Calculated properties

Crystal & Space group & Case & measured & Method & Computed band gap [eV] \\
\hline
RbLaSnBr$_6$ & P312 & -1% biaxial strain in the (11-20) plane & - & MS0 & 3.54 \\
MgGePN & I212121 & - & - & HSE06 & 1.14 \\
KAg$_2$SbSe$_4$ & I$\bar{4}$2m & -0.5% biaxial strain in the (100) plane & - & HISS & 1.51 \\
AlGa$_3$N$_4$ & P$\bar{4}$3m & - & AlGa3N4 (alloy, P63mc): band gap = 3.95 eV (film, 106 nm, 300 K, spectroscopic ellipsometry) & PBE0 & 4.32 \\
NbRh$_2$Al$_3$ & P4/mmm & +1% biaxial strain in the (001) plane & - & r2SCAN+rVV10 & 0.00 \\
tetragonal CHN & - & at 4.5 GPa & - & r2SCAN+D3(BJ) & 6.16 \\
ZrCoZn & Cmcm & +1.6% uniaxial strain along [001] & - & PBEsol & 0.00 \\
TiSnS2Se2 & P-3m1 & - & - & rVV10 & 0.00 \\
palladium monotelluride (PdTe) & Cmcm & - & PdTe (NiAs type, P63/mmc): band gap = 0 eV (a metal, no gap) & HSE12 & 0.00 \\
MgHfSiO$_5$ & C2/c & - & - & HSE06 & 6.09 \\
Ba$_2$Ag$_2$S$_3$O & Fmmm & - & - & PBEsol & 0.00 \\
AlB2N3 & Cm & at 2.5 GPa & - & RS-DDH & 4.37 \\
W3Si4 & I4/mmm & - & - & WC & 0.00 \\
TiAl$_2$ & P2/m & - & - & HSE03 & 0.00 \\
Ba$_3$HfZrTiO$_9$ & P3m1 & - & - & vdW-DF2 & 2.46 \\
BaPt2As & I-42d & -3% uniaxial strain along [110] & - & HSE06 & 0.00 \\
YRhTe & F-43m & on the lattice of ScRhTe & - & vdW-DF3-opt1 & 0.78 \\
YRuCu & Imma & +2% biaxial strain in the (001) plane, other dimensions held & - & N12 & 0.00 \\
BeZn3Se4 & Pm & +1.6% biaxial strain in the (010) plane & - & optB88-vdW & 1.50 \\
wurtzite beryllium monoxide & - & +2.25% shear strain between [1-100] and [11-20] & unstrained BeO (wurtzite, P63mc): band gap = 10.59 eV & mTASK & 10.26 \\
AgNCO & P2$_1$/m & +1% biaxial strain in the (001) plane & - & HISS & 5.15 \\
Cs$_5$ClI$_4$ & Immm & - & - & mBJ & 5.96 \\
HfTiZr2N & Pmmm & - & - & PBEsol & 0.00 \\
ZrSn$_2$S$_5$Se & P3m1 & - & - & r2SCAN+D3(BJ) & 0.80 \\
bct elemental silicon & I4/mmm & at 6 GPa & Si (crystalline, Fd-3m) at ambient pressure: band gap = 1.1 eV & HSE06 & 0.58 \\
HfZrGe$_2$O$_8$ & I$\bar{4}$m2 & -3% biaxial strain in the (100) plane & - & PBEsol & 4.65 \\
InAlP2 & P-4m2 & +3% biaxial strain in the (001) plane & Al0.5In0.5P (alloy, F-43m): smallest direct gap = 2.69 eV (film, 5 K) & HSE06 & 2.34 \\
Sr$_3$Ti$_2$ZrO$_9$ & P$\bar{3}$m1 & +2.4% biaxial strain in the (0001) plane, other dimensions held & - & HSE06 & 3.50 \\
TiSnO4 & Cmmm & on the lattice of HfSnO4 & - & PBEsol+U & 1.45 \\
LiAlS2 & P-4m2 & - & - & PBEsol+D3(BJ) & 3.04 \\
GaAl$_3$B$_2$As$_6$ & P3m1 & - & - & r2SCAN0 & 1.79 \\
InAlN$_2$ & P3m1 & at 6 GPa & Al0.5In0.5N (alloy, wurtzite, P63mc): optical gap = 2.56 eV (film, sputtered on sapphire, degenerate n-type 10^20-10^21 cm-3, Burstein-Moss shifted) & OFR2 & 1.05 \\